First-principles data

Task: estimate the r2SCAN+rVV10 result for RbNb3O2N4 (Immm, no. 71).
Answer: atomic volume 15.2 Å³/atom

Task: estimate the r2SCAN+U result for Rb7Fe2F11 (I4/mmm, no. 139) (remark: the magnetic order is undecided).
Answer: maximum local magnetic moment 3.45 μ_B and magnetization 0.00 T

Q: What does r2SCAN+U give for NiFe3F8 (P-3m1, no. 164)?
A: The theoretical smallest direct gap is 3.08 eV.

Q: What does DFT (r2SCAN) give for EuB2O3F2 (P21, no. 4) (remark: the magnetic order is undecided)?
A: The net magnetic moment μ is 0.88 μ_B/atom.

Q: What does r2SCAN+rVV10 give for Cs2CuFe(CN)6 (Fm-3m)?
A: The atomic volume is 16.8 Å³/atom.

Q: What does r2SCAN+rVV10 give for ThI3F (C2/m)?
A: The formation enthalpy is -2.16 eV/atom.

Task: estimate the r2SCAN+rVV10 result for thallium monofluoride (TlF) (Pbcm, no. 57).
Answer: calculated density 9.03 g cm⁻³ and crystal binding energy relative to isolated atoms 3.49 eV/atom
When it is measured, the density is 8.36 g/cm³ (orthorhombic) and the cohesive energy is 582 kJ/mol, or 3.02 eV per atom (heats of formation).

Q: What does DFT (LDA) give for iron monoboride (FeB) (Cmcm, no. 63)?
A: The maximum local magnetic moment is 0.51 μ_B, the magnetization is 0.00 T and the spin polarization ratio at the Fermi energy (absolute value) is 0.0 %.
As measured, FeB (Pnma) has an ordered moment of 1.1 μB (for Fe, 4 K, magnetisation) and a saturation moment per atom of 0.56 μB (extrapolated to 0 K).

Task: estimate the DFT-PBE result for SiB3N4 (P-3m1).
Answer: atomic volume 12.0 Å³/atom

Q: What does DFT-PBE give for HfMnH7 (R3m)?
A: The calculated density is 6.41 g cm⁻³, the energy above the convex hull of competing phases is 9 meV atom⁻¹ and the crystal binding energy relative to isolated atoms is 3.07 eV/atom.

Q: What does DFT-PBE give for Ta3SiB4 (Pmmm, no. 47)?
A: The net magnetic moment μ is 0.00 μ_B/atom.

Task: estimate the DFT (r2SCAN) result for Nb3SnH (P42/mmc, no. 131).
Answer: formation enthalpy -0.31 eV/atom

Task: estimate the DFT (r2SCAN) result for FeReO4 (P-1, no. 2).
Answer: calculated density 7.54 g cm⁻³ and crystal binding energy relative to isolated atoms 5.45 eV/atom

Q: What does DFT (r2SCAN) give for PaU2B3N3 (Cmcm, no. 63)?
A: The calculated density is 12.03 g cm⁻³, the energy above the convex hull of competing phases is 23 meV atom⁻¹, the crystal binding energy relative to isolated atoms is 6.84 eV/atom and the Fermi-level density of states is 0.47 per eV per atom.

Q: What does r2SCAN+rVV10 give for Mn2PN3 (Cmc21, no. 36)?
A: The formation enthalpy is -0.73 eV/atom.

Task: estimate the r2SCAN+U result for NiTiWO6 (P312, no. 149).
Answer: atomic volume 10.8 Å³/atom

Q: What does r2SCAN+rVV10 give for RbRhTe3 (P63/mmc, no. 194)?
A: The formation enthalpy is -0.49 eV/atom.

Q: What does r2SCAN+rVV10 give for PtSeCl (C2/m, no. 12)?
A: The calculated density is 7.27 g cm⁻³, the energy above the convex hull of competing phases is 73 meV atom⁻¹ and the crystal binding energy relative to isolated atoms is 3.85 eV/atom.

Q: What does DFT-PBE give for TbPtGe (Imm2)?
A: The calculated density is 11.87 g cm⁻³ and the Fermi-level density of states is 0.59 per eV per atom.

Q: What does DFT (r2SCAN) give for beta-manganese(IV) oxide?
A: The rigidity modulus is 119 GPa and the Young's modulus is 308 GPa.

Q: What does DFT (r2SCAN) give for Na4PdAuH4 (P4/mmm, no. 123)?
A: The calculated density is 4.43 g cm⁻³, the energy above the convex hull of competing phases is 44 meV atom⁻¹, the crystal binding energy relative to isolated atoms is 2.39 eV/atom and the Fermi-level density of states is 0.12 per eV per atom.

Q: What does PBEsol+DMFT at 1200 K with U = 9 eV give for lithium chromate(V) (Li3CrO4) (Pmn21, no. 31) (u: 9.0, double counting: following, kelvin: 1200)?
A: The share of the density of states projected onto magnetic ions at the poorer gap edge in dynamical mean-field theory (0 if there is no gap or a wide band sets it) is 0.0 %.

Task: estimate the r2SCAN+U+rVV10 result for Fe2RuO3Cl4 (Immm, no. 71).
Answer: calculated density 3.90 g cm⁻³ and energy above the convex hull of competing phases 9 meV atom⁻¹

Task: estimate the DFT (r2SCAN) result for ZrPtAl (Pnma, no. 62).
Answer: atomic volume 17.7 Å³/atom